According to r²SCAN+rVV10, KIrCl6 (C2/c) has a V/N of 26 Å^3/atom. At the r²SCAN+rVV10 level, CuCeRaS₃ (Cmcm, orthorhombic) shows a V/N of 25 Å^3/atom. According to r²SCAN+rVV10, RePOCl₈ (Pnma, orthorhombic) has a V/N of 25 Å^3/atom. When it is measured, the volume is 25.68 Å³/atom (diffraction). According to r²SCAN+U, Rb3MnO4 (C2) has a V/N of 21 Å^3/atom. According to r2SCAN, IrNb₂Si₂ (P4/mbm, tetragonal) has a V/N of 15 Å^3/atom. According to r²SCAN+rVV10, CdCl2·H2O (Cmcm) has a V/N of 16 Å^3/atom. At the r2SCAN level, BaCa₆O₁₇P₄ (R3̄m, rhombohedral) shows a V/N of 13 Å^3/atom. As measured, BaCa6O17P4 (C2/m) has a volume of 13.06 Å³/atom (294 K, diffraction). At the r²SCAN+U level, Mn₂MgNaO₄ (P1̄, triclinic) shows a V/N of 10 Å^3/atom. According to r²SCAN+rVV10, Yb2Cl3 (C2/m) has a V/N of 27 Å^3/atom. According to r2SCAN, InMn₂CrN (P4/mmm, tetragonal) has a V/N of 13 Å^3/atom. According to r²SCAN+rVV10, ReHg₃F₆ (C2/m, monoclinic) has a V/N of 16 Å^3/atom. According to r²SCAN+rVV10, CuBiKCl₆ (C2, monoclinic) has a V/N of 29 Å^3/atom. At the r2SCAN level, V₂UPbO₉ (P2₁/c, monoclinic) shows a V/N of 15 Å^3/atom. According to r2SCAN, CuPd₂As (Fm3̄m, cubic) has a V/N of 14 Å^3/atom. At the r²SCAN+rVV10 level, ZrPb₃Li₂Se₆ (C2/m, monoclinic) shows a V/N of 25 Å^3/atom. According to r²SCAN+rVV10, La2SnAs (Cmcm) has a V/N of 31 Å^3/atom. At the r2SCAN level, K3VO4 (I-42m) shows a V/N of 20 Å^3/atom. As measured, it has a volume of 17.82 Å³/atom (diffraction). According to r2SCAN, TiPd6Te (P4/mmm) has a V/N of 16 Å^3/atom. At the r2SCAN level, CuLa₈Ge₅ (I4̄, tetragonal) shows a V/N of 29 Å^3/atom. According to r²SCAN+rVV10, Rb2Au2SnS4 (P-1) has a V/N of 28 Å^3/atom. According to r2SCAN, LaScZrIr2 (I-4m2) has a V/N of 22 Å^3/atom. At the r2SCAN level, PaCrSr₂S₆ (P2₁/c, monoclinic) shows a V/N of 23 Å^3/atom. According to r2SCAN, ScNbP₂O₁₂S (Cc, monoclinic) has a V/N of 15 Å^3/atom. According to r²SCAN+U, Mn₂PbRb₃F₉ (P3̄m1, trigonal) has a V/N of 17 Å^3/atom.